L21 Fe2MnAl: theory against experiment

Net moment: experiment: 0.3425 μB (saturation moment per atom, 2 K, spontaneous magnetization); 0.395 μB (saturation moment per atom, magnetization); 0.33 μB (saturation moment per atom, spontaneous magnetisation) | calculated: revTPSS 0 μB/atom; PBEsol 0.506 μB/atom; PBE 0 μB/atom; AM05 0.509 μB/atom; OFR2 0 μB/atom
Lattice constant a: experiment: 5.847 Å (X-ray diffraction); 5.816 Å (experiment); 5.836 Å (experiment); 5.84 Å (polycrystal, 295 K, X-ray diffraction) | calculated: PBE 5.669 Å